Computed values

PBEsol predicts that BeO [P42/mnm] has an isotropic aggregate V$_{S}$ of 6.654 km/s and a θ$_{D}$ from the mean sound velocity of 1140 K. Experiment gives BeO (P63mc) a transverse speed of sound of 7.03 km/s (ceramic, sample density 2.84 g/cm3, not fully dense) and a Debye temperature of 1173 K. spline MEAM (force field) predicts that bcc elemental tantalum (-0.5% (001) biaxial strain) has a mean atomic volume of 18.3 Å³/atom. When unstrained Ta (Im-3m) is measured, the volume is 18.01 Å³/atom (diffraction).